{"compound": "Ag5CuGaSn", "space_group": "Pmm2", "system": "at 7.5 GPa", "method": "revPBE", "density of electronic states g(E) within roughly 0.2 eV on either side of the Fermi level [states/eV per atom]": 0.269}
{"compound": "InSbSe₂Te", "system": "2D sheet", "method": "HSE06", "calculated bandgap [eV]": 1.1}
{"compound": "rhombohedral InGaPAs", "space_group": "R3m, no. 160", "system": "+0.5% isotropic strain within the (0001) plane", "method": "PBEsol", "V/N [Å3/atom]": 24}
{"compound": "AlBNSb", "space_group": "P3m1", "method": "PET-OMat-S (machine-learned potential)", "remark": "doubtful: it includes the strain energy of another functional's geometry", "ΔEf [eV per atom]": 0.1}
{"compound": "Hf2TaSe6", "space_group": "P-3m1", "method": "rev-vdW-DF2", "ΔEf [eV per atom]": -1.1}
{"compound": "orthorhombic BiTaO₄", "space_group": "Cmmm, no. 65", "measured": "BiTaO4 (P-1): band gap 3.06 eV (powder, UV-vis diffuse reflectance)", "method": "RPBE", "calculated bandgap [eV]": 2.0}
{"compound": "Mg2Cd2SSeTe2", "space_group": "Pmm2", "system": "+1% biaxial strain in the (001) plane", "method": "r²SCAN", "cell length a [Å]": 4.440, "b [Å]": 8.926, "lattice parameter c [Å]": 6.045, "mass density [g cm⁻³]": 4.434, "mean nearest-neighbour (NN) spacing [Å]": 2.617, "shortest Mg nearest-neighbour distance [Å]": 2.508}
{"compound": "cubic AuCd₂", "space_group": "Fm-3m, no. 225", "method": "r²SCAN", "V/N [Å3/atom]": 23}
{"compound": "BaSrTi2O6", "space_group": "Fm-3m", "system": "+1.6% uniaxial strain along [001]", "method": "PET-OMat-S (machine-learned potential)", "V/N [Å3/atom]": 13}
{"compound": "hexagonal diamond Si", "space_group": "P6₃/mmc, no. 194", "system": "+0.5% isotropic strain within the (10-10) plane", "measured": "unstrained Si (4-layer polytype, P63/mmc): band gap 1.2 eV (optical transmission)", "method": "LDA", "calculated bandgap [eV]": 0.3}
{"compound": "Al4Nb3C6", "space_group": "R-3m", "method": "PBE", "V/N [Å3/atom]": 11}
{"compound": "tetragonal CrMoO₆", "space_group": "P4mm, no. 99", "method": "PBEsol", "ΔEf [eV per atom]": -1.7}
{"compound": "MgGeN2", "space_group": "P3m1", "system": "+6.75% shear strain between [1-100] and [0001]", "measured": "MgGeN2 (Pna21): band gap 4.28 eV (film, optical transmittance)", "method": "GW (G0W0@PBE)", "calculated bandgap [eV]": 1.2}
{"compound": "pyrochlore Y₂Mn₂O₇", "measured": "volume 11.06 Å³/atom (298 K, diffraction)", "method": "PBEsol", "V/N [Å3/atom]": 11}
{"compound": "orthorhombic Co₄HfZrSi₄", "space_group": "Cmmm, no. 65", "method": "PW91", "density of electronic states g(E) within roughly 0.2 eV on either side of the Fermi level [states/eV per atom]": 0.497}
{"compound": "rhombohedral Y₂ScGaN₄", "space_group": "R-3m, no. 166", "method": "PBEsol", "ΔEf [eV per atom]": -1.4}
{"compound": "tetragonal Bi₂O₂S", "space_group": "I4/mmm, no. 139", "method": "PW91", "stiffness matrix element C11 [GPa]": 150.5, "stiffness matrix element C12 [GPa]": 66.91, "stiffness matrix element C13 [GPa]": 38.44, "stiffness matrix element C33 [GPa]": 130.4, "stiffness matrix element C44 [GPa]": -4.18}
{"compound": "tetragonal NiAgPt₂", "space_group": "P4/mmm, no. 123", "system": "at the lattice parameters of NiAgCu₂", "method": "rSCAN", "density of electronic states g(E) within roughly 0.2 eV on either side of the Fermi level [states/eV per atom]": 0.703, "spin polarization near the Fermi level [%]": -27.85, "largest atomic spin magnetic moment [μ_B]": 0.762}
{"compound": "trigonal ordered Si₁.₅Ge₀.₅C", "space_group": "P3m1, no. 156", "system": "P = 6 GPa", "method": "rev-vdW-DF2", "calculated bandgap [eV]": 0.0}
{"compound": "Sn3S4Se2", "system": "sheet", "method": "PBEsol", "cell length a [Å]": 3.698, "b [Å]": 19.16, "mean nearest-neighbour (NN) spacing [Å]": 2.593, "geometric thickness (center to center of the outermost atoms) [Å]": 3.267, "shortest Sn nearest-neighbour distance [Å]": 2.558, "d_max from Sn to its first coordination shell [Å]": 2.692}
{"compound": "tetragonal YSc₂InN₄", "space_group": "P4/mmm, no. 123", "method": "r²SCAN", "remark": "doubtful: it includes the strain energy of another functional's geometry", "ΔEf [eV per atom]": -1.5}
{"compound": "tetragonal TiHfCN", "space_group": "P4/mmm, no. 123", "method": "r²SCAN", "V/N [Å3/atom]": 11}
{"compound": "orthorhombic HgPNI₂", "space_group": "Amm2, no. 38", "system": "P = 3 GPa", "method": "LDA", "remark": "doubtful: the k-points may have missed a band edge, or a crossing of bands", "electron effective mass [m₀]": 0.64}
{"compound": "hexagonal WHfSe₂Te₂", "space_group": "P-6m2, no. 187", "method": "SCAN", "density of electronic states g(E) within roughly 0.2 eV on either side of the Fermi level [states/eV per atom]": 0.300}